Crystal	Space group	Functional	Remark	Volume [Å³ per atom]	experimental value
InGa5Al4P6Sb4	Cm, no. 8	PBEsol	-	24.1	-
Y2Au3Si	Pmm2, no. 25	PET-OMat-S (machine-learned potential)	-	21.0	-
Nb4Fe2NiPtSn4	I-4, no. 82	HSE06	-	18.0	-
InSn2Te4	I-42d, no. 122	PBEsol	-	33.2	-
HgZnS2	Pmc21, no. 26	vdW-DF-C09	-	22.6	-
Pd3ZnIn2	P4/mmm	SevenNet-l3i5 (machine-learned potential)	doubtful: it relaxed to a cell whose proportions differ from the given one's by over 8%	17.0	-
Sr3SiCl2	Immm, no. 71	PET-MAD-S 1.6 (machine-learned potential)	-	31.4	-
AgZn2GaS4	I-42m, no. 121	PET-MAD-S 1.6 (machine-learned potential)	-	20.5	-
Sr6SiGeN6	R3, no. 146	MACE-MPA-0 (machine-learned potential)	-	18.7	-
FeZn2	I41/amd, no. 141	MACE-MPA-0 (machine-learned potential)	-	13.3	-
rhombohedral perovskite lanthanum aluminium oxide	-	HSE06	-	10.8	volume = 10.85 Å³/atom (diffraction)
CuGa2S3I	P1, no. 1	r2SCAN	-	22.5	-
PbSnSe2	Cmmm, no. 65	PET-OMAD-S (machine-learned potential)	-	27.4	-
In4Bi3Sb	P-43m, no. 215	r2SCAN	-	37.7	-
CsAu2As	Cmcm, no. 63	TPSS	-	34.9	-
LaCeNi2Bi2	P-4m2, no. 115	PBEsol	-	23.6	-
Fe3Ga	I4/mmm, no. 139	r2SCAN	doubtful: it relaxed to a cell whose proportions differ from the given one's by over 8%	12.1	Fe3Ga (Pm-3m): volume = 12.45 Å³/atom (diffraction)
TeS2	C2	rVV10	-	26.9	-
MnSe	P63/mmc	PET-OMat-S (machine-learned potential)	not the ground state	19.1	MnSe (P63mc): volume = 24.70 Å³/atom (diffraction)
Y3PSbAs	C2/m, no. 12	r2SCAN	-	25.8	-
Sr2NiCu	R3m, no. 160	PBEsol	-	28.8	-
Sr3Au6Zn3AlGa2	F222	r2SCAN	-	21.5	-
ZrCoSi	P4/nmm, no. 129	r2SCAN+rVV10	-	14.8	-
MgPdAuZn	F-43m	r2SCAN+SOC	-	15.4	-